1. CuIrLa [P6̄m2, #187]: DFT-PBEsol θ_D from elastic constants 184.0 K
2. LiNbOsPb [F4̄3m, #216]: DFT-r2SCAN lowest zone-centre optic mode frequency (negative when imaginary) 149.0 1/cm, mean high-frequency relative permittivity 24.39, orientationally averaged refractive index in the long-wavelength limit 4.939, double refraction (n_e − n_o) 0.000
3. YCuAl [P-62m]: LAK mean density of states in a window of roughly ±0.2 eV centred on E_F 0.492 states/eV per atom
4. MgHg4STe4 [I-4m2], +0.75% biaxial strain in the (001) plane: r²SCAN+D4 computed E_gap 0.17 eV
5. ordered GeS₁.₅Se₀.₅ [Pm, #6]: rVV10 lowest zone-centre optic mode frequency (negative when imaginary) 84.74 1/cm
6. BaB2SiTe6 [P1], on the lattice of BaB2SiSe6: M05-2X computed lowest direct bandgap 3.704 eV
7. Cu₃SbTe₄ [I4̄2m, #121]: DFT-PBEsol B_0 58 GPa
8. As₂Cd [I4₁22, #98], -2.25% uniaxial strain along [110]: DFT (LDA) (remark: without LO-TO splitting) ω_max(Γ) 259 1/cm
9. In₂S₃ [C2/m, #12]: rVV10 average volume per atom 27.8 Å³ per atom; vs experimental value: In2S3 (R-3c): volume 21.83 Å³/atom (diffraction)
10. Pb₃S₄Sn [Amm2, #38]: DFT-r2SCAN unit-cell parameter a 8.438 angstrom, unit cell dimension b 4.144 angstrom, unit-cell edge length c 11.95 angstrom, mass per unit volume 6.901 g cm⁻³, mean NN distance 2.655 angstrom
11. Co₂NiSn₃ [C2/m, #12]: BEEF-vdW ΔH_f 0.10 eV atom⁻¹
12. Br₆LuRb₃ [R3̄, #148]: HISS G_H 4.57 GPa, Young's modulus (Voigt–Reuss–Hill average) 12.16 GPa, C11 21.82 GPa, C12 11.41 GPa, C13 7.66 GPa, C33 14.78 GPa